BeO (P42/mnm), -1% biaxial strain in the (110) plane by CAM-B3LYP → calculated band gap 12.7 eV; vs experimental value: unstrained BeO (P63mc): band gap = 10.6 eV
Mo₂AlC MAX phase by HSE06 hybrid DFT → formation energy -0.2 eV atom⁻¹
CaInSCl (R3m, No. 160) by r2SCAN+rVV10 → theoretical density 3.336 g/cc, average nearest-neighbor distance 2.797 Å, unit-cell parameter a 3.976 Å, cell length c 24.26 Å, average of the 3 shortest interatomic distances from the In site 2.904 Å
TaWCN (Pm, No. 6) by HSE06 hybrid DFT (remark: doubtful: it includes the strain energy of another functional's geometry) → formation energy -0.7 eV atom⁻¹
Rb₂ZnGeTe₄ (I-42m, No. 121) by PBE0 → calculated band gap 2.0 eV
MoPt₂Au (P4/mmm, No. 123), same cell size and shape as MoPt₂Cu by r2SCAN meta-GGA (remark: without LO-TO splitting) → highest phonon wavenumber at q = 0 (without LO–TO splitting) 275 1/cm
GaSi₂Ge (R3m, No. 160) by PET-OMat-S (machine-learned potential) → V/N 19 Å³ per atom
LaScSe₂ (P4/mmm, No. 123), same cell size and shape as YScSe₂ by GGA-PBEsol → ab-plane electron-phonon resistivity at 300 K 34.42 μΩ-cm, ρph(300 K) along c 30.92 μΩ-cm, λe-ph 0.732, electron mean free path (EMFP) at 300 K 3.216 nm
Cs₂K₂NaLi₃Te₄ (Fmm2, No. 42) by r2SCAN meta-GGA → V/N 35 Å³ per atom
Sr₂FeO₂F₂ (I4/mmm, No. 139) by HSE06 hybrid DFT → V/N 15 Å³ per atom
Mg₂Cd₃S₄Se (Imm2, No. 44), -0.75% equibiaxial strain in (001) by GGA-PBEsol (remark: without LO-TO splitting) → highest phonon wavenumber at q = 0 (without LO–TO splitting) 370 1/cm
ferroelectric orthorhombic zirconium oxide, +3.6% shear deformation between [001] and [010] by GGA-PBEsol → lowest zone-center optical phonon frequency (negative if imaginary) 119.0 1/cm, average high-frequency dielectric constant 5.526, orientationally averaged refractive index in the long-wavelength limit 2.351; vs experimental value: unstrained ZrO2 (phase not stated): electronic permittivity = 4.8 (refractive index squared), refractive index = 2.13
In₅N₂AsSb₂ (R3m, No. 160) by r2SCAN meta-GGA → calculated band gap 0.0 eV
stannite-type CZGS, -1.5% biaxial strain in (001), no Poisson relaxation by M05-2X → calculated direct gap Eg,dir 4.604 eV; vs experimental value: unstrained Cu2ZnGeS4 (stannite, I-42m): band gap = 2.25 eV (300 K, direct)
CdHgZn₂Te₄ (I-4, No. 82) by r2SCAN meta-GGA → calculated band gap 0.9 eV
In₃Ga₂Al₂As₇ (I-4m2, No. 119) by r2SCAN meta-GGA → formation energy -0.5 eV atom⁻¹
NbMoSi₂ (P3m1, No. 156) by HSE06 hybrid DFT → V/N 15 Å³ per atom
Rh₂PtAl₃ (P4/mmm, No. 123) by rMS-RPBEl → mean density of states in a window of roughly ±0.2 eV centred on EF 0.425 states/eV per atom
In₄Ga₂Sb₅As (P3m1, No. 156) by PET-OMat-S (machine-learned potential) → lowest zone-center optical phonon frequency (negative if imaginary) 21.68 1/cm, Tr(κL)/3 at 300 K 6.407 W/m-K, κph(300 K) perpendicular to the c axis 6.833 W/m-K, lattice thermal conductivity parallel to c (300 K) 5.556 W/m-K, direction-averaged lattice contribution to the thermal conductivity at 300 K with every element isotopically pure 6.441 W/m-K
β-cristobalite silicon dioxide (I-42d, No. 122), [100] axis strained uniaxially by +2% by PBEsol+D3 → calculated direct gap Eg,dir 5.751 eV; vs experimental value: unstrained SiO2 (P42/mnm): optical gap = 8.75 eV (single crystal, 290 K, optical absorption threshold)
TaW₂ReP₄ (P-6m2, No. 187) by GGA-PBEsol → bulk modulus K 249 GPa
Ga2Te3 (I41md), +0.75% biaxial strain in the (001) plane by r2SCAN meta-GGA → elastic strain energy 0.746 meV per atom, mean biaxial stress (tension positive) 0.440 GPa
Sc₂GeSb₂Te₇ (P-3m1, No. 164), -1% equibiaxial strain in (0001) by r2SCAN+rVV10 → lowest zone-center optical phonon frequency (negative if imaginary) 14.03 1/cm
VPd₂ (Cmcm, No. 63) by GGA-PBEsol → formation energy -0.3 eV atom⁻¹